First-principles data

formula & space group & system & experimental value & method & remark & result \\
\hline
CS2 (carbon disulphide) & Cmce & ε_biax = -1.6% in the (001) plane & CS2 (Cmce): a = 6.344, b = 5.524, c = 8.997 Å (single crystal, 143 K, single-crystal X-ray diffraction, on the paper's own axes); unstrained CS2 (Cmce): density 1.554 g/cm³ & HSE06+D3 & - & a-axis lattice constant 6.528 Å; lattice constant b 5.483 Å; density ρ 1.433 g/cm^3; nearest-neighbor distance averaged over all atoms 1.543 Å; shortest bond length from C to its first coordination sphere 1.543 Å; distance from C to its farthest first-shell neighbor 1.543 Å \\
ZrNbW & Imma & - & - & rev-vdW-DF2 & doubtful: it includes the strain energy of another functional's geometry & formation energy from the elements -0.03 eV per atom \\
YCrPd6 & P4/mmm & - & - & DFT-LDA & not the ground state & density of states within about 0.2 eV of the Fermi energy 1.021 states/eV per atom; electron spin polarization in an energy window around E_F 47.82 %; Hill-averaged shear modulus G_H 68.72 GPa; VRH Young's modulus 183.0 GPa; second-order elastic constant C11 233.8 GPa; second-order elastic constant C12 157.3 GPa \\
Ni2Al3 & I4/mmm & - & - & DFT (PBEsol) & - & density of states within about 0.2 eV of the Fermi energy 0.267 states/eV per atom \\
V2S5 (divanadium pentasulfide) & Pmmn & - & - & rVV10 & - & average volume per atom 25.0 Å³ per atom \\
Cs2InCl5 & P4/mmm & under uniaxial strain of -0.5% in the [100] direction & - & TPSS & - & calculated minimum direct energy gap 3.345 eV \\
CdSn2S3 & I4/mmm & I4/mmm ordering & - & r²SCAN+rVV10 & - & a-axis lattice constant 4.051 Å; cell length c 16.98 Å; density ρ 5.316 g/cm^3; nearest-neighbor distance averaged over all atoms 2.662 Å \\
AlGaN2 & P3m1 & - & Al0.5Ga0.5N (alloy, P63mc): electronic permittivity 4.4 (film, in the basal plane, infrared ellipsometry) & DFT (PBEsol) & - & minimum optical phonon frequency ω_min at the Γ point (imaginary modes negative) 181.3 cm⁻¹; ⟨ε_∞⟩ 5.127; directionally averaged long-wavelength refractive index 2.264; refractive index difference n_e − n_o 0.038 \\
AgGeSeF & P4/nmm & - & - & PET-MAD-S 1.6 (machine-learned potential) & - & minimum optical phonon frequency ω_min at the Γ point (imaginary modes negative) -177.5 cm⁻¹ \\
Ni2CuIn & Fm-3m & - & - & r2SCAN meta-GGA & - & calculated band gap E_g 0.00 eV \\
Zr3TiO8 & P-43m & P = 5 GPa & - & DFT (PBEsol) & - & m_h* (harmonic average over directions) 2.216 mₑ \\
MgCu2O3 & Pmmn & +2.25% shear strain between [001] and [010] & - & DFT-LDA & - & density of states within about 0.4 eV of the Fermi energy 0.385 states/eV per atom; elastic strain energy 0.676 meV atom⁻¹; shear stress 1.011 GPa \\
AlGaP2Te4Se4 & P1 & +1% uniaxial strain along [100] & - & r2SCAN meta-GGA & - & calculated band gap E_g 0.93 eV \\
Mn2B2Si & Cmmm & - & - & r2SCAN meta-GGA & doubtful: it includes the strain energy of another functional's geometry & formation energy from the elements -0.20 eV per atom \\
NaCu7O4 & C2/m & - & - & DFT (PBEsol) & - & effective mass of electrons 1.85 mₑ \\
SiSn & P-3m1 & under uniaxial strain of +1% in the [11-20] direction & - & GW (G0W0@r²SCAN) & doubtful & calculated minimum direct energy gap 0.662 eV \\
TiVPb2S8 & P-3m1 & on the lattice of TiVSn2S8 & - & PBEsol+SOC & - & net magnetization 0.08 μB per atom \\
In5PBi2Sb2 & I-4m2 & - & - & r2SCAN meta-GGA & - & density of states within about 0.2 eV of the Fermi energy 0.041 states/eV per atom \\
BaTiSe3 & I4/mcm & - & - & PET-MAD-S 1.6 (machine-learned potential) & - & average volume per atom 25.8 Å³ per atom \\
Hf3ZrPd4Ge4 & Cm & under uniaxial strain of -0.5% in the [100] direction & - & PET-OMat-S (machine-learned potential) & - & average volume per atom 17.7 Å³ per atom \\
BiAlO3 & P21/m & - & - & GAM & - & bulk elastic modulus 65 GPa \\
BaCaCuZn4Ge3 & P-4m2 & -1.5% biaxial strain in the (001) plane & - & r2SCAN meta-GGA & - & a-axis lattice constant 4.211 Å; cell length c 21.89 Å; density ρ 6.160 g/cm^3; nearest-neighbor distance averaged over all atoms 2.661 Å; shortest bond length from Zn to its first coordination sphere 2.448 Å; distance from Zn to its farthest first-shell neighbor 2.787 Å \\
BaPbTiSe4 & P21/m & - & - & vdW-DF3-opt1 & - & calculated minimum direct energy gap 1.768 eV \\
Mo3Ru3Co2 & Pmm2 & - & - & optPBE-vdW & - & net magnetization 0.13 μB per atom \\